Within PET-OMat-S (machine-learned potential), Br$_{6}$Cs$_{2}$HfTi (space group P-3m1) is found to have a Voigt–Reuss–Hill shear modulus of 7.37 GPa, an aggregate Young's modulus Y (VRH) of 18.67 GPa, a highest phonon frequency at q = 0 for the cell used in the calculation of 204.2 cm^-1, a Poisson's ratio (Voigt–Reuss–Hill average) of 0.266, a longitudinal sound velocity v$_{l}$ (polycrystalline) of 2.209 km s⁻¹ and a S-wave velocity of the polycrystalline material of 1.247 km s⁻¹. Within PBE, ordered AlP$_{0.25}$Sb$_{0.75}$ (space group Cm) is found to have a calculated energy band gap of 0.63 eV. Within HSE06@PBE, a sheet of SnHfO3 (space group R-3) (1 layer) is found to have a valence band maximum below the vacuum level of 6.19 eV. The (111) surface of diamond cubic Si (space group Fd-3m) (15.8 Å film, hydrogen-capped) was studied in PBE, where its film thickness t between the outermost non-hydrogen atom centers equals 13.35 Å and its smallest separation between two non-hydrogen atoms equals 2.359 Å. The (110) surface of diamond-cubic Ge (space group Fd-3m) (8.0 Å film, hydrogen-capped) was studied in PBE+D3(BJ), where its EA equals 3.56 eV. ordered Sn$_{2.5}$Ge$_{0.5}$C$_{2}$ (space group R3m) was studied in PBEsol, where its average volume per atom equals 18.0 Å^3/atom. The (11-20) facet of ordered CdSe$_{0.5}$Te$_{0.5}$ (space group P3m1) (film thickness 4.5 Å) was studied in PBE+D3 (remark: doubtful: it includes the strain energy of another functional's geometry), where its surface energy σ equals 0.30 J m⁻². The Mn$_{\mathrm{Zn}}$ defect (site 3 of 3) in ordered Mg$_{0.4}$Zn$_{0.6}$O (space group R3m) (doped with 11.1% manganese) was studied in PBEsol, where its unit-cell parameter a equals 3.235 Å, its c-axis lattice parameter equals 39.49 Å, its mean dopant–neighbour distance over the 4 closest atoms equals 2.015 Å and its per-atom volume change ΔV/V$_{0}$ equals 0.541 %. The (110) facet of SSeSn (space group I4$_{1}$md) (film thickness 5.3 Å) was studied in HSE06, where its EA equals 4.42 eV. ZnSnN2 (space group P-6m2) was studied in MACE-MPA-0 (machine-learned potential), where its ΔH$_{f}$ equals 0.19 eV/atom. Within GFN1-xTB (tight binding), AlGa$_{3}$In$_{2}$N$_{6}$ (space group Cm) is found to have an average volume per atom of 14.1 Å^3/atom. The (10-10) facet of beta-cuprous chloride (film thickness 10.0 Å) was studied in PBE, where its valence band maximum below the vacuum level equals 5.43 eV. PdPt (space group I4$_{1}$/amd) was studied in EAM (force field), where its average volume per atom equals 14.7 Å^3/atom. Within PET-OMat-S (machine-learned potential), the (001) facet of pyrite platinum diphosphide (film thickness 5.7 Å) is found to have a surface energy σ of 1.12 J m⁻². The Sb$_{\mathrm{Al}}^{0}$ defect (site 6 of 6) in Al$_{2}$BiSb (space group Pm) (24-atom host supercell) was studied in PBE, where its calculated HOMO-LUMO energy gap ΔE$_{HL}$ equals 0.000 eV. Within PBE+D3(BJ), the Cu$_{\mathrm{i}}^{0}$ defect in silicon dioxide (space group P6$_{3}$22) (36-atom host supercell) is found to have a net spin magnetization integrated over the cell of 1 μB and a largest on-site spin moment of 0.422 μB. The (11-20) facet of AsHgK (space group P6$_{3}$/mmc) (film thickness 9.0 Å) was studied in r2SCAN+D4+SOC (remark: doubtful: it includes the strain energy of another functional's geometry), where its surface energy σ equals 0.43 J m⁻². Within PBE, Ga substituting for Si in NbSiC2 (space group P63mc) (25% Ga) is found to have a near-Fermi-level density of states (DOS, window half-width ≈ 0.4 eV) of 0.334 states/eV per atom. Mg$_{3}$STe$_{2}$ (space group C2/m) was studied in HSEsol, where its calculated energy band gap equals 1.09 eV. An ultrathin sheet of Ge$_{2}$S$_{5}$Sc$_{2}$ (space group P-3m1) (1L nanosheet) was studied in PBE, where its valence band maximum below the vacuum level equals 6.05 eV. A neutral S-on-W antisite in a sheet of WS2 (36-atom cell) was studied in PBEsol, where its calculated widest DOS gap near the Fermi level E$_{F}$ equals 0.608 eV and its calculated HOMO-LUMO energy gap ΔE$_{HL}$ equals 0.460 eV. Within r2SCAN, the (110) facet of L10 AuPd (film thickness 8.0 Å) is found to have a vacuum work function of 5.31 eV. Within PBEsol, a neutral Cs vacancy in CsHgF3 (space group P4/mmm) (under -1.2% of biaxial strain in the (001) plane, 30-atom cell) is found to have an average outward displacement of the defect's nearest neighbors of 0.150 Å and a largest displacement of a host atom of 0.163 Å. Within revPBE, the (10-10) facet of NiAs-type chromium(II) telluride (film thickness 14.0 Å) (remark: doubtful: it includes the strain energy of another functional's geometry) is found to have a surface energy σ of 0.25 J m⁻². An ultrathin sheet of SSe$_{2}$Sn$_{4}$Te (space group Pm) (1L nanosheet) was studied in HSE06@PBE, where its calculated smallest direct gap equals 1.448 eV. Within PBEsol, the Ba$_{\mathrm{La}}^{0}$ defect in Al$_{2}$BaLaSi$_{2}$ (space group P6/mmm) (36-atom host supercell) is found to have an average outward displacement of the defect's nearest neighbors of 0.073 Å and a largest displacement of a host atom of 0.093 Å. The (001) surface of FeGa3 (space group P42/mnm) (6.6 Å film) was studied in PBEsol (remark: doubtful: it includes the strain energy of another functional's geometry), where its surface energy σ equals 1.92 J m⁻². As measured, Al0.75Ga0.25N (alloy, wurtzite, P63mc) has a band gap of 5.25 eV (film, 300 K, deep-UV photoluminescence). Al3GaN4 (space group P3m1) was studied in HSE06@PBE, where its calculated energy band gap equals 4.71 eV. The (010) surface of Na2MnCl4 (space group Pbam) (17.6 Å film) was studied in r2SCAN, where its largest on-site spin moment equals 4.395 μB. Cd substituting for In (next to 4 As) in In2Ga3As4Sb (space group R3m) (16.7% Cd) was studied in r2SCAN, where its unit-cell parameter a equals 4.190 Å, its c-axis lattice parameter equals 51.53 Å, its mean dopant–neighbour distance over the 4 closest atoms equals 2.604 Å and its per-atom volume change ΔV/V$_{0}$ equals -0.535 %. In experiments on bulk Sb2Se3 (orthorhombic, Pnma), the smallest direct gap is 1.17 eV (298 K). An ultrathin sheet of antimony(III) selenide (space group Pnma) (1L nanosheet) was studied in r2SCAN+rVV10, where its calculated smallest direct gap equals 1.069 eV. Within vdW-DF-cx, the (11-20) facet of lithium aluminum disulfide (space group R3m) (film thickness 5.6 Å) is found to have a valence band maximum below the vacuum level of 6.07 eV.